Computed values

## NbMo₂ (P3̄m1, no. 164)
revPBE results
cell volume per atom: 16.6 Å³/atom

## CsSb₂Se₆ (Fd3̄m, no. 227), P = 3 GPa
PBE results
unit-cell parameter a: 13.21 Å
ρ_calc: 4.898 g/cm^3
⟨d_NN⟩: 2.770 Å
distance from selenium to the closest atom in its first coordination shell: 2.655 Å
maximum distance from Se to its first-shell neighbors: 2.655 Å
ΔV/V: -8.145 %

## ordered Hf₀.₄Ti₀.₆N (C2/m, no. 12)
PBEsol results
unit-cell parameter a: 10.15 Å
unit cell dimension b: 3.072 Å
unit-cell edge length c: 7.516 Å
ρ_calc: 9.289 g/cm^3
⟨d_NN⟩: 2.128 Å
β angle of the conventional unit cell: 119.5 °

## ordered Mg₀.₇₅Zn₀.₂₅Se (Cmmm, no. 65)
r2SCAN results
minimum optical phonon frequency ω_min at the Γ point (imaginary modes negative): 53.74 cm^-1

## H2SeO4 (P212121), +1% uniaxial strain along [010], other dimensions held
HSE06@PBE results
calculated minimum direct energy gap: 5.724 eV

## OsRu₃B₈ (Amm2, no. 38)
SevenNet-l3i5 (machine-learned potential) results
remark: without LO-TO splitting
highest optical phonon frequency at Γ: 781 cm^-1

## TiMnGa₂ (Cmmm, no. 65)
PBEsol results
DOS within ~0.2 eV of E_F: 0.652 states/eV per atom
spin polarization near the Fermi level: 4.19 %
highest spin magnetic moment among all atomic sites: 2.496 μB

## ordered In₀.₆₂₅Ga₀.₃₇₅Te (C2, no. 5)
PBEsol results
heat of formation: -0.23 eV atom⁻¹

## TaWN₂ (Pmm2, no. 25), Pmm2 atomic arrangement with 50% mixed pairs
PBEsol results
unit-cell parameter a: 2.860 Å
unit cell dimension b: 2.889 Å
unit-cell edge length c: 15.00 Å
ρ_calc: 15.79 g/cm^3
⟨d_NN⟩: 2.194 Å

## CaBaTi₂O₆ (P4/mmm, no. 123)
PBE0 results
calculated minimum direct energy gap: 4.204 eV

## ordered Ge₀.₆₂₅Si₀.₃₇₅ (P3m1, no. 156), uniaxial [0001] strain of -1.2%
PBEsol results
remark: without LO-TO splitting
highest optical phonon frequency at Γ: 475 cm^-1

## Ti₆GaPb (P6̄m2, no. 187), P = 2 GPa
PBE results
remark: doubtful
DOS within ~0.2 eV of E_F: 0.850 states/eV per atom

## Pt2GeSi (Cm)
PBEsol results
remark: doubtful: it includes the strain energy of another functional's geometry
heat of formation: -0.56 eV atom⁻¹

## Na₂Li₂OSe (R3m, no. 160), P = 3 GPa
HSE06@PBE results
calculated minimum direct energy gap: 2.763 eV

## MgGeN₂ (P3m1, no. 156)
HSE06 results
calculated minimum direct energy gap: 1.269 eV
observed: MgGeN2 (Pna21): band gap 4.28 eV (film, optical transmittance)

## orthorhombic tridymite (SiO2) (C2221), -0.75% biaxial strain in the (001) plane
PBEsol results
unit-cell parameter a: 4.961 Å
unit cell dimension b: 8.809 Å
unit-cell edge length c: 8.321 Å
ρ_calc: 2.195 g/cm^3
⟨d_NN⟩: 1.615 Å
distance from silicon to the closest atom in its first coordination shell: 1.610 Å
observed: SiO2 (C2221): a = 5.034, b = 8.755, c = 8.212 Å (diffraction, on the paper's own axes); unstrained SiO2 (α-tridymite, C2221): density 2.26 g/cm³ (natural mineral)

## NbW₃S₇Se (Pm, no. 6), uniaxial [100] strain of +1%
PBE+D3(BJ) results
unit-cell parameter a: 5.612 Å
unit cell dimension b: 3.201 Å
unit-cell edge length c: 12.04 Å
ρ_calc: 7.277 g/cm^3
⟨d_NN⟩: 2.425 Å
distance from selenium to the closest atom in its first coordination shell: 2.534 Å

## Fe2PtNi (Pmmm)
revTPSS results
remark: doubtful: it includes the strain energy of another functional's geometry
heat of formation: -0.13 eV atom⁻¹

## BaNi₂PAs (P4mm, no. 99), spins antiparallel between neighbouring (100) planes
TPSS results
magnetic moment: 0.00 Bohr magnetons per atom

## InGa₂AlO₆ (Cm, no. 8), (100)-plane biaxial strain: +1.5%
PBE results
energy difference ΔE with respect to the unstrained lattice: 3.599 meV atom⁻¹
avg. in-plane stress (+ = tension): 3.450 GPa

## In₇N₂P₃As₂ (Cm, no. 8)
SevenNet-0 (machine-learned potential) results
cell volume per atom: 23.7 Å³/atom

## IrCo₅ (Cmmm, no. 65), uniaxial [100] strain of -3%
MACE-MPA-0 (machine-learned potential) results
energy difference ΔE with respect to the unstrained lattice: 6.808 meV atom⁻¹
uniaxial normal stress (compression negative): -5.896 GPa

## ordered Al₀.₇₅In₀.₂₅P (P4̄3m, no. 215), (001)-plane biaxial strain: -0.5%
PBEsol results
minimum optical phonon frequency ω_min at the Γ point (imaginary modes negative): 89.84 cm^-1

## MgCd₂Zn₃Se₆ (P31m, no. 157), uniaxial [11̄00] strain of +1.2%
HSE06@PBE results
calculated energy gap: 2.15 eV